First-principles data

compound	symmetry	system	method	remark	result	experimental value
NbW₇	P4/mmm, no. 123	pressure: 4 GPa	HISS+SOC	-	N(E) within ~0.2 eV of E_F 0.221 states/eV per atom	-
CI₃F₃Sn	C2/m, no. 12	-	rVV10	-	calculated smallest direct gap 1.677 eV	-
BaAu₂SiS₃Se	C2, no. 5	C2-ordered, unlike-pair fraction 50%	BEEF-vdW	-	electron band mass 0.33 m₀	-
K2NiF4-type calcium orthogermanate	-	-	r2SCAN meta-GGA	-	cell volume per atom 11.7 Å3/atom	Ca2GeO4 (Pnma): volume = 14.46 Å³/atom (295 K, diffraction)
U₂CoPtPb	Pmc2₁, no. 26	-	DFT (PBEsol)	-	net spin moment 0.51 Bohr magnetons per atom	-
Ga5P2AsSb2	I-4m2	-	r2SCAN meta-GGA	-	polycrystalline transverse sound velocity 2.908 km/s; Debye characteristic temperature from elastic data 333.0 K	-
CaIr₂Pb₇	I4/mmm, no. 139	-	DFT (PBEsol)	-	N(E) within ~0.2 eV of E_F 0.547 states/eV per atom; Voigt–Reuss–Hill shear modulus 17.15 GPa; Young's modulus E in the Hill approximation 47.46 GPa; elastic constant C11 93.11 GPa; elastic constant C12 69.51 GPa; elastic constant C13 51.18 GPa	-
LaSO	Cmce	+3.6% shear strain between [100] and [001]	evGW0@r²SCAN	-	calculated band gap 3.27 eV	LaSO (Cmce): optical gap = 2.56 eV (the onset of absorption within the sulphur pairs, at an unstated temperature, by diffuse reflectance, on a powder)
C₂N₂Te₃	Pnma, no. 62	pressure: 0.5 GPa	r²SCAN+rVV10	-	distance from C to its farthest first-shell neighbor 1.164 Å; ΔV/V -3.353 %	-
CdZrN2	P3m1	-	HSE06 hybrid DFT	-	elastic constant C13 92.50 GPa; elastic constant C33 343.1 GPa; elastic constant C44 30.09 GPa; Poisson's ratio from the Hill-averaged bulk and shear moduli 0.336; v_L (polycrystal) 6.169 km/s; polycrystalline transverse sound velocity 3.065 km/s	-
SrCuS₂	Cmcm, no. 63	-	r2SCAN meta-GGA	-	cell volume per atom 23.1 Å3/atom	-
GaAl4As5	I-4m2	+2% uniaxial strain along [110]	DFT (PBEsol)	-	hole eff. mass (directional harmonic avg.) 0.201 m₀; strain-induced change in total energy 2.092 meV per atom; uniaxial stress (+ tensile, − compressive) 1.518 GPa	-
MoFeIrPb	R3m	-	PET-OMat-S (machine-learned potential)	-	cell volume per atom 16.5 Å3/atom	-
RuMnPt₃Ni	P4mm, no. 99	pressure: 2 GPa	PET-OMat-S (machine-learned potential)	-	cell volume per atom 14.1 Å3/atom	-
Sc₄NO₃	Pm3̄m, no. 221	-	r²SCAN+rVV10	-	N(E) within ~0.2 eV of E_F 0.333 states/eV per atom	-
L12 PtCu₃	-	uniaxial strain ε = -1.5% along [110]	r2SCAN meta-GGA	-	N(E) within ~0.2 eV of E_F 0.426 states/eV per atom; strain-induced change in total energy 1.580 meV per atom; uniaxial stress (+ tensile, − compressive) -2.815 GPa	-
Pb4SnSTe4	I4/mmm	-1.6% uniaxial strain along [001]	HSE06 hybrid DFT	-	cell volume per atom 32.3 Å3/atom	-
beta-InSe	P63/mmc	+2% biaxial strain in the (0001) plane	r²SCAN+D3(BJ)	-	lattice strain perpendicular to the (0001) planes -1.360 %	-
Ca5PdAg4	P4/mmm	-	r2SCAN meta-GGA	-	unit cell dimension a 3.640 Å; lattice parameter c 18.34 Å; ρ_calc 5.044 g/cm³; average distance from each atom to its closest neighbor 3.148 Å; minimum first-shell distance around Pd 3.075 Å; distance from Pd to its farthest first-shell neighbor 3.075 Å	-
NbV₂Se₄Te₂	P3m1, no. 156	lattice fixed to that of NbMo₂Se₄Te₂	r²SCAN+D3(BJ)	-	N(E) within ~0.2 eV of E_F 0.353 states/eV per atom; degree of spin polarisation around E_F 9.10 %; maximum site-projected spin moment 1.143 μ_B	-
MnCu₃	Pm3̄m, no. 221	-	DFT (PBEsol)	not the ground state	elastic constant C12 129.8 GPa; elastic constant C44 90.94 GPa; maximum site-projected spin moment 3.561 μ_B; Poisson's ratio from the Hill-averaged bulk and shear moduli 0.335; v_L (polycrystal) 5.077 km/s; polycrystalline transverse sound velocity 2.529 km/s	-
Zr₂Pd₂InBi	I4̄2d, no. 122	-	DFT-LDA	-	ΔE_f -0.64 eV/atom	-
MnS₂ (manganese disulfide)	P6₃mc, no. 186	udud magnetic order	HSE06 hybrid DFT	-	maximum site-projected spin moment 3.379 μ_B	MnS2 (pyrite, Pa-3): ordered moment = 5 μB (for Mn)
L10 iron platinum	-	pressure: 8 GPa	DFT (PBEsol)	doubtful: differences from other cells or methods may come from unequal k-meshes, smearings or other settings	magnetocrystalline anisotropy K per atom (K > 0 for an easy axis) 1.559 meV per atom; MAE density (easy axis if positive) 19.25 MJ/m³	FePt (face-centered tetragonal, P4/mmm) at ambient pressure: magnetic anisotropy constant = 7 MJ/m³